First-principles data

r2SCAN run on B6 Nb2 Ta3 (space group Cmmm) finished: B_0 = 295 GPa
r2SCAN run on Au4Pb3 (space group Cmcm) finished: shear modulus = 12 GPa, Young's modulus E = 34 GPa
r2SCAN run on Ge1 Hf1 Pt1 (space group Pnma) finished: blueshift of the highest-frequency Raman-active mode under 1% linear compression = 13.8 cm^-1
Boltzmann transport with scattering in proportion to the density of states (r²SCAN's bands fitted to HSE06's, with spin-orbit coupling) run on ilmenite-type CuVO₃ (space group R3̄), temperature: 900, bands: hse06, doping: 19 finished: thermoelectric power for 10¹⁹ electrons/cm³ at 900 K in the DOS scattering model = -628 uV/K, Seebeck coefficient at 900 K and a hole concentration of 10¹⁹ cm⁻³ (scattering rate proportional to the DOS) = 683 uV/K
r²SCAN+rVV10 run on S2 Sn1 (space group Pa3̄) finished: shear modulus = 32 GPa, Young's modulus E = 87 GPa
r²SCAN+rVV10 run on Nb4 Sb4 Ta1 (space group I4/m) finished: volume per atom = 21.1 Å³ per atom
r2SCAN run on Sr4Nb2O9 (space group P-3c1) finished: formation energy = -3.15 eV/atom
r2SCAN run on As1 B1 Ca3 O3 (space group P6₃/mmc) finished: volume per atom = 16.9 Å³ per atom
r2SCAN run on Al1 Cu2 Mn1 Se4 (space group I4̄) finished: maximum atomic magnetic moment μ_max = 4.12 μ_B, magnetic polarization J = 0.27 T, magnitude of the spin polarization at the Fermi level = 100 %, energy change from FM to the most stable non-FM ordering = 59 meV per magnetic atom
r2SCAN run on Ca1 N6 (space group Fddd), (011) slab finished: specific surface energy = 0.24 J m-2
anisotropic Eliashberg theory in r²SCAN run on B4 C4 Nb7 (space group Immm) finished: anisotropic Eliashberg T_c (r2SCAN, with any spin-orbit correction) = 3.5 K
HSE06 run on As1 Pr1 Te1 (space group Pnma) (remark: 4f levels left out) finished: calculated energy gap = 0.44 eV
r2SCAN run on O6 Pu1 Sr3 (space group R3̄) (remark: the magnetic order is undecided) finished: net magnetic moment μ = 0.20 μB per atom
r2SCAN run on Ta2ReB2 (space group P4/mbm), (301) surface finished: specific surface energy = 3.53 J m-2
r2SCAN run on Ta2Fe3Ge (space group P63/mmc), (10-10) surface finished: electron work function = 4.55 eV
r2SCAN run on CsPN2 (space group Cmce), temperature: 300 finished: lattice thermal conductivity κ_L in the c direction at 300 K from the phonon BTE with the r2SCAN functional = 6.96 W/m·K
r2SCAN run on chalcopyrite CdSnAs₂ finished: volume per atom = 28.4 Å³ per atom
r²SCAN with the coupling to phonons run on As2 Ba1 La1 Pd2 (space group P3̄m1) finished: Sommerfeld coefficient γ (r2SCAN, SOC-corrected where applicable) = 4.58 mJ/(mol K²)
G0W0@r²SCAN (with r²SCAN's spin-orbit coupling added) run on Lu2 O5 Zr1 (space group P1̄) finished: calculated E_g^dir (G0W0+SOC) = 5.61 eV, calculated difference between the direct and fundamental band gaps (G0W0+SOC) = 0.00 eV
r2SCAN run on SrCd2O3 (space group Cmcm) finished: mass density = 5.93 g/cm³, E_hull (compound itself excluded from the hull) = 62 meV per atom, energy of cohesion = 3.83 eV/atom
r2SCAN run on C49 TiSi₂ finished: B_0 = 135 GPa; vs lab value: TiSi2 (Fddd): bulk modulus 148.9 GPa (single crystal, Hill average of Nakamura's measured elastic constants)
r²SCAN+rVV10 run on Os1 Ta8 (space group I4/mmm), (101) slab finished: specific surface energy = 3.36 J m-2
r2SCAN run on Ag3Al4 (space group R-3m), wavelength: 1064, thickness: 10 finished: minimum plasma energy over polarizations = 5.95 eV, ratio of the second-largest to the largest principal plasma energy = 1, reflectance R at λ = 1064 nm = 75 %, plasmonic FOM (−Re ε/Im ε) at 1064 nm = 0.84, perceptual lightness L* = 90, a* (redness/greenness) = 1
r²SCAN, from the optical spectrum run on C4 Ta3 Tm1 (space group Cmmm) finished: Drude plasma frequency = 5.65 eV